DFT results

* Ti2Al3C4 (P63/mmc): PET-OMAD-S (machine-learned potential) mean atomic volume 10.7 A^3/atom
* γ-TaNO, +3% biaxial strain parallel to (001): PET-OMAD-S (machine-learned potential) mean atomic volume 14.0 A^3/atom [observed: unstrained TaNO (C2/m): volume = 13.51 Å³/atom (diffraction)]
* Co1 Pd1 Si2 (#11): DFT (PBE) mean atomic volume 13.4 A^3/atom
* Co1 Ni1 Te2 (#164), at a pressure of 20 GPa: r2SCAN meta-GGA mean atomic volume 15.6 A^3/atom